First-principles data

Within optB86b-vdW, antifluorite dipotassium telluride is found to have an atomic volume of 44 Å³/atom. In experiments on it, the volume is 45.15 Å³/atom (diffraction).

Within HSEsol, Tl3PS4 (thallium tetrathiophosphate) [#62] is found to have a calculated band gap of 2.6 eV. When it is measured, the band gap is 2.2 eV (from P K emission and absorption edges, error 0.3 eV, X-ray emission and absorption).

Within r²SCAN, CsCl-type YAg is found to have an a-axis length of 3.625 angstrom. As measured, it has a = 3.619 Å (diffraction).

Ba2Cu3O4Cl2 [I4/mmm] was studied in r2SCAN+U, where its a-axis length equals 5.514 angstrom and its lattice parameter c equals 14.014 angstrom. As measured, it has a = 5.519, c = 13.834 Å (single crystal, single-crystal X-ray diffraction).

Within DD-RSH-CAM with spin-orbit coupling, Pb3O4 [P42/mbc] (on the r2SCAN structure) is found to have a calculated E_g^dir of 2.71 eV.

skutterudite rhodium triantimonide was studied in B3LYP, where its atomic volume equals 26 Å³/atom. In the lab, RhSb3 (Im-3) shows a volume of 24.59 Å³/atom (diffraction).

Within r2SCAN+U, monoclinic copper difluoride is found to have a spin contribution to the Cu magnetic moment of 0.80 Bohr magnetons. Experiment gives it an ordered moment of 0.75 μB (for Cu, at 1.9 K, by neutron diffraction, on a powder).

beta-pyrochlore KOs2O6 was studied in optB86b-vdW, where its longitudinal wave velocity v_l equals 6.06 km s⁻¹, its shear-wave speed equals 3.52 km s⁻¹ and its characteristic Debye temperature Θ equals 476 K. Measurements on it find a Debye temperature of 280 K (β-pyrochlore).

HfAg [#129] was studied in GGA-PBE, where its a-axis length equals 3.445 angstrom and its lattice parameter c equals 6.652 angstrom.

Within RPBE, perovskite potassium trifluoromagnesate is found to have an a-axis length of 4.138 angstrom. When it is measured, a = 4 Å (perovskite).

Within r2SCAN0, filled skutterudite PrRu4P12 is found to have a modulus of elasticity in shear (isotropic) of 121 GPa, an isotropic Young's modulus of 300 GPa, an effective isotropic Poisson ratio of 0.239, an elastic stiffness constant C11 of 346 GPa, an elastic stiffness constant C12 of 115 GPa and an elastic stiffness constant C13 of 115 GPa.

Within DFT-LDA, BaHgSe2 [Pmc21] is found to have an E_f of -1.2 eV per atom.

Within r2SCAN+D3, 1T-zirconium disulphide (remark: the highest polar mode's) is found to have a TO phonon frequency at Γ of 329 1/cm.

Within PBE+U, pyrite-type nickel disulphide is found to have a spin contribution to the Ni magnetic moment of 1.51 Bohr magnetons. In experiments on NiS2 (Pa-3), the ordered moment is 1.17 μB (for Ni, 4.2 K, neutron powder diffraction).

Within vdW-DF-cx, Li2GeO3 (lithium metagermanate) [#36] is found to have a modulus of elasticity in shear (isotropic) of 40.6 GPa, an isotropic Young's modulus of 102 GPa, an effective isotropic Poisson ratio of 0.260, an elastic stiffness constant C11 of 127 GPa, an elastic stiffness constant C12 of 46.6 GPa and an elastic stiffness constant C13 of 47.4 GPa.

Within PBE+U, CdCl2-type CoCl2 [R-3m] is found to have a spin contribution to the Co magnetic moment of 2.63 Bohr magnetons. In the lab, it shows an ordered moment of 3.1 μB (rhombohedral, for Co, neutron diffraction).

aeschynite-type calcium metatantalate was studied in revPBE+D3, where its ε_inf equals 4.89.

spinel CoCr2O4 [Fd-3m] was studied in PBE0, where its spin contribution to the Co magnetic moment equals 2.50 Bohr magnetons and its spin contribution to the Cr magnetic moment equals 2.46 Bohr magnetons.

CsGeB3O7 [#33] was studied in DFT-LDA, where its atomic volume equals 13 Å³/atom. Measurements on it find a volume of 13.69 Å³/atom (293 K, diffraction).

alpha-Bi2O2(SeO3) was studied in B3LYP, where its calculated E_g^dir equals 4.75 eV.

CeRu4Sb12 [Im-3] was studied in RPBE, where its a-axis length equals 9.439 angstrom. Measurements on CeRu4Sb12 (Im-3) find a = 9.266 Å (X-ray diffraction).

Within HSE, NaYbP2S6 [#2] is found to have an a-axis length of 6.946 angstrom, a unit-cell parameter b of 7.111 angstrom, a lattice parameter c of 9.179 angstrom, an angle between the b and c axes of 86.64 degrees, a lattice parameter β of 88.04 degrees and a lattice angle γ of 88.04 degrees.

KLuW2O8 (potassium lutetium double tungstate) [#15] was studied in MS2, where its atomic volume equals 13 Å³/atom. In the lab, it shows a volume of 12.78 Å³/atom (293 K, diffraction).

TmNi2B2C (thulium nickel borocarbide) [#139] was studied in revPBE+D3, where its longitudinal wave velocity v_l equals 6.00 km s⁻¹, its shear-wave speed equals 3.06 km s⁻¹ and its characteristic Debye temperature Θ equals 461 K. As measured, TmNi2B2C (phase not stated) has a Debye temperature of 320 K (1.5 to 400 K, calorimetric, specific heat).

Within RPBE, MgGa2S4 (magnesium gallium sulfide) [#15] is found to have an E_f of -0.9 eV per atom.

Within HSEsol, Nd10OSe14 [#142] is found to have an a-axis length of 15.524 angstrom and a lattice parameter c of 20.526 angstrom. Experiment gives it a = 15.598, c = 20.629 Å (293 K, diffraction).

Within GGA-PBEsol, monoclinic strontium monoaluminate is found to have an a-axis length of 5.162 angstrom, a unit-cell parameter b of 8.793 angstrom, a lattice parameter c of 8.421 angstrom and a lattice parameter β of 93.60 degrees. Experimentally, it has a = 8.444, b = 8.822, c = 5.16 Å (298 K, powder diffraction, on the paper's own axes).

Within B3LYP, YB4 [P4/mbm] is found to have an E_f of -0.6 eV per atom. In the lab, YB4 (P4/mbm) shows a formation enthalpy of -261.7 kJ/mol (UB4 type, 298 K, reaction calorimetry with Pt).

Within revPBE, VCl3 [R-3] (remark: it relaxed far from the starting structure) is found to have an a-axis length of 6.341 angstrom and a lattice parameter c of 23.744 angstrom. When VCl3 (R-3) is measured, a = 6.045, c = 17.45 Å (X-ray diffraction).

Within BEEF-vdW, monoclinic MoO2 [P21/c] is found to have an E_f of -1.9 eV per atom. In the lab, MoO2 (P21/c) shows a formation enthalpy of -142.8 kcal/mol.

Within r2SCAN0, RbClO3 [R3m] is found to have an ω_max(Γ) with LO-TO splitting of 1096 1/cm.

ZnS2 [Pa-3] (on the r2SCAN structure) was studied in mBJ, where its calculated band gap equals 2.4 eV. In the lab, it shows a band gap of 2.7 eV.